Mg2Cd2Se3Te (Cm), -1.2% biaxial strain in the (001) plane by PBE+D3(BJ) -> average volume per atom 28.3 Å³/atom
TaHf2NbGe4 (Pmmm), +2.4% biaxial strain in the (001) plane by PBE+D3(BJ) -> average volume per atom 17.8 Å³/atom
VSe2 (P-3m1), +1.5% biaxial strain in the (0001) plane by LDA -> density of electronic states g(E) within roughly 0.4 eV on either side of the Fermi level 0.678 states/eV per atom, largest local spin magnetic moment μ_spin 0.485 μB
Ag (Im-3m) by LDA -> density of electronic states g(E) within roughly 0.2 eV on either side of the Fermi level 0.270 states/eV per atom, Fermi velocity averaged over the Fermi surface 13.96 10⁵ m/s
TiW (Cmmm), +2% biaxial strain in the (001) plane by EAM (force field) -> average volume per atom 17.2 Å³/atom
trigonal Mg2SSe (P3m1) by MS2 -> conduction-band effective mass 0.26 m₀
Ti2V4TaNbSi8 (Amm2), -0.8% uniaxial strain along [100] by LDA -> density of electronic states g(E) within roughly 0.4 eV on either side of the Fermi level 0.629 states/eV per atom
Sr2Mg3As2O2 (I4/mmm) by MACE-MPA-0 (machine-learned potential) -> average volume per atom 18.6 Å³/atom
trirutile cobalt(II) antimonate by PBE -> net spin moment 0.35 μ_B/atom
hexagonal lanthanum oxysulphide, +2.4% (11-20) biaxial strain by PBEsol -> lattice strain perpendicular to the (11-20) planes -2.024 %
diamond (carbon) by r²SCAN+rVV10 -> average volume per atom 5.6 Å³/atom; vs lab value: volume = 5.67 Å³/atom (303 K, diffraction)
InSc3O6 (R3), +1% biaxial strain in the (0001) plane by PBE -> unit-cell parameter a 5.472 Å, lattice parameter c 14.38 Å, D_calc 4.619 g/cm^3, average distance from each atom to its closest neighbor 2.099 Å, shortest Sc–neighbor distance in the first coordination shell 2.089 Å, maximum first-shell Sc–neighbour separation r_max 2.228 Å
monoclinic Ta3NbP4 (Pm), uniaxially strained by +1.2% along [100] by PBE -> maximum first-shell Nb–neighbour separation r_max 2.693 Å, strain averaged over the two transverse directions -0.364 %
rhombohedral ZnCdLi2F6 (R3), under biaxial strain of -1.5% in the (11-20) plane, other dimensions fixed by PBEsol -> conduction-band effective mass 0.52 m₀
Al3In (I4/mmm) by LDA -> frequency of the lowest Γ-point optical mode (negative values denote imaginary frequencies) 119.0 1/cm
monoclinic V5WN6 (C2/m) by PBE -> average volume per atom 9.0 Å³/atom
hexagonal CrMoS4 (P-6m2) by LDA (remark: without LO-TO splitting) -> highest phonon wavenumber at q = 0 (without LO–TO splitting) 510 1/cm
tetragonal NbTiSn2O6 (P4/mmm) by revTPSS -> net spin moment 0.04 μ_B/atom
trigonal Ge2Al2O5 (P-3m1), using the Ge2Ga2O5 cell parameters by PBE0 -> calculated E_g 1.63 eV
SbBiN2O (Cc), +3.6% shear strain between [010] and [001] by PBEsol -> average distance from each atom to its closest neighbor 2.113 Å, shortest N–neighbor distance in the first coordination shell 2.098 Å, maximum first-shell N–neighbour separation r_max 2.492 Å
ZnPbO2 (P4mm), +2% uniaxial strain along [100] by HSE06@PBE -> calculated E_g 2.71 eV
rhombohedral In2TeS (R-3m) by PBE -> average volume per atom 26.8 Å³/atom
PbZnTe2 (P-4m2) by PET-OMat-S (machine-learned potential) (remark: without LO-TO splitting) -> highest phonon wavenumber at q = 0 (without LO–TO splitting) 147 1/cm
monoclinic In7P6As (Cm) by GFN1-xTB (tight binding) -> average volume per atom 26.8 Å³/atom